Calculated properties

We ran Stillinger-Weber (force field) on Zn4SSeTe2 (Cm) (remark: without LO-TO splitting) and found that its highest-frequency Γ mode without LO–TO splitting is 408 cm-1.

We ran PBEsol on orthorhombic SnAgCuY₂ (Amm2) (external pressure of 6 GPa) (remark: without LO-TO splitting) and found that its highest-frequency Γ mode without LO–TO splitting is 213 cm-1.

When hexagonal GaV₄CdC₂ (P6̄m2) is calculated with PBEsol (remark: without LO-TO splitting), the highest-frequency Γ mode without LO–TO splitting is 730 cm-1.

We ran r2SCAN+rVV10 on orthorhombic ZnCuSb (Cmcm) (with the lattice vectors of CuZnBi) (remark: without LO-TO splitting) and found that its highest-frequency Γ mode without LO–TO splitting is 232 cm-1.

When rhombohedral Zn₃CdBe₃Se₇ (R3m) is calculated with PET-OMAD-S (machine-learned potential) (remark: without LO-TO splitting), the highest-frequency Γ mode without LO–TO splitting is 540 cm-1.

We ran HSE06 on RuAu (P4/nmm) (remark: without LO-TO splitting) and found that its highest-frequency Γ mode without LO–TO splitting is 268 cm-1.

We ran PBEsol on monoclinic Sr₅SeS₃Te (Cm) (remark: without LO-TO splitting) and found that its highest-frequency Γ mode without LO–TO splitting is 227 cm-1.

When KBaSb (F-43m) is calculated with PET-OMat-S (machine-learned potential) (remark: without LO-TO splitting), the highest-frequency Γ mode without LO–TO splitting is 112 cm-1.

When tetragonal mercuric telluride (P4₂/mnm) ((001) biaxial strain, ε = +1.5%) is calculated with Stillinger-Weber (force field) (remark: without LO-TO splitting), the highest-frequency Γ mode without LO–TO splitting is 199 cm-1. In the lab, HgTe (zinc blende, F-43m) shows a highest zone-centre phonon of 116 cm⁻¹ (film, 1.5 K, resonant Raman scattering).

When tetragonal Ni₂PtY₃ (P4/mmm) is calculated with PBEsol (remark: without LO-TO splitting), the highest-frequency Γ mode without LO–TO splitting is 190 cm-1.

When orthorhombic ordered Mg₀.₇₅Zn₀.₂₅O (Cmmm) (external pressure of 4 GPa) is calculated with PBEsol (remark: without LO-TO splitting), the highest-frequency Γ mode without LO–TO splitting is 573 cm-1.

We ran HSE06 on cubic InPd₃ (Pm3̄m) (uniaxially strained by -1.6% along [110]) (remark: without LO-TO splitting) and found that its highest-frequency Γ mode without LO–TO splitting is 199 cm-1.

We ran HISS on CdSnZn2Te4 (C2/m) (remark: without LO-TO splitting) and found that its highest-frequency Γ mode without LO–TO splitting is 149 cm-1.

We ran PBEsol on trigonal Ti₅NbC₆ (P3̄m1) (remark: without LO-TO splitting) and found that its highest-frequency Γ mode without LO–TO splitting is 726 cm-1.

When trigonal lanthanum(III) oxide (P3̄m1) (external pressure of 8 GPa) is calculated with PBEsol (remark: without LO-TO splitting), the highest-frequency Γ mode without LO–TO splitting is 460 cm-1. In experiments on La2O3 (P-3m1) at ambient pressure, the highest zone-centre phonon is 408 cm⁻¹ (single crystal, Raman spectroscopy).

When CsCuC2 (P42/mmc) is calculated with r2SCAN (remark: without LO-TO splitting), the highest-frequency Γ mode without LO–TO splitting is 1985 cm-1. Measurements on it find a highest zone-centre phonon of 1945 cm⁻¹ (powder, Raman).

When monoclinic GaIn₃N₂As₂ (Cm) ((010) biaxial strain, ε = +1%) is calculated with PET-MAD-S 1.6+D3(BJ) (machine-learned potential) (remark: without LO-TO splitting), the highest-frequency Γ mode without LO–TO splitting is 526 cm-1.

We ran PET-OMAD-S (machine-learned potential) on rhombohedral silver indium diselenide (R3̄m) (uniaxially strained by +0.75% along [11̄00]) (remark: without LO-TO splitting) and found that its highest-frequency Γ mode without LO–TO splitting is 157 cm-1. When unstrained AgInSe2 (I-42d) is measured, the highest zone-centre phonon is 219 cm⁻¹ (single crystal, polarised far-infrared reflectivity at room temperature).

When Ge5Si3 (R3m) (+1.2% uniaxial strain along [11-20]) is calculated with PBEsol (remark: without LO-TO splitting), the highest-frequency Γ mode without LO–TO splitting is 400 cm-1.

When rhombohedral LaBr₂I (R3̄m) is calculated with LDA (remark: without LO-TO splitting), the highest-frequency Γ mode without LO–TO splitting is 183 cm-1.

When orthorhombic ordered Sn₀.₃₇₅Ge₀.₃₇₅Si₀.₂₅ (Pmm2) is calculated with PBEsol (remark: without LO-TO splitting), the highest-frequency Γ mode without LO–TO splitting is 347 cm-1.

We ran PBEsol on CaHgI2 (R-3m) (+4.5% biaxial strain in the (11-20) plane, other dimensions held) (remark: without LO-TO splitting) and found that its highest-frequency Γ mode without LO–TO splitting is 205 cm-1.

We ran r2SCAN on La2Pt4ZnAg3 (C222) (-2% biaxial strain in the (100) plane) (remark: without LO-TO splitting) and found that its highest-frequency Γ mode without LO–TO splitting is 198 cm-1.

We ran r2SCAN on ScAlN2 (P-4m2) (remark: without LO-TO splitting) and found that its highest-frequency Γ mode without LO–TO splitting is 669 cm-1.

When trigonal SbBP₂ (P3m1) is calculated with HSE06 (remark: without LO-TO splitting), the highest-frequency Γ mode without LO–TO splitting is 696 cm-1.

When zinc-blende cadmium(II) sulfide (+1.5% [110]/[001] shear strain) is calculated with r2SCAN (remark: without LO-TO splitting), the highest-frequency Γ mode without LO–TO splitting is 230 cm-1. As measured, CdS (F-43m) has a highest zone-centre phonon of 246 cm⁻¹ (film, 4.1 nm, 100 K, in situ resonant Raman).

We ran PET-OMat-S (machine-learned potential) on hexagonal SrLiAs (P6₃/mmc) (remark: without LO-TO splitting) and found that its highest-frequency Γ mode without LO–TO splitting is 376 cm-1.

We ran PET-MAD-S 1.6 (machine-learned potential) on rhombohedral HfScN₂ (R3̄m) (remark: without LO-TO splitting) and found that its highest-frequency Γ mode without LO–TO splitting is 576 cm-1.

When cubic potassium tantalum oxide (uniaxially strained by +1% along [111]) is calculated with PET-OMAD-S (machine-learned potential) (remark: without LO-TO splitting), the highest-frequency Γ mode without LO–TO splitting is 527 cm-1. Experimentally, unstrained KTaO3 (cubic perovskite, Pm-3m) has a highest zone-centre phonon of 838 cm⁻¹ (232 K, infrared reflectance).

When hexagonal magnesium diboride is calculated with WC (remark: without LO-TO splitting), the highest-frequency Γ mode without LO–TO splitting is 684 cm-1.

When monoclinic strontium pyrovanadate (C2/m) is calculated with PET-MAD-S 1.6+D3(BJ) (machine-learned potential) (remark: without LO-TO splitting), the highest-frequency Γ mode without LO–TO splitting is 905 cm-1.

We ran HSEsol on orthorhombic Ni₂ZnCa₂ (Immm) (biaxially strained by +1.6% in the (100) plane, cell otherwise fixed) (remark: without LO-TO splitting) and found that its highest-frequency Γ mode without LO–TO splitting is 209 cm-1.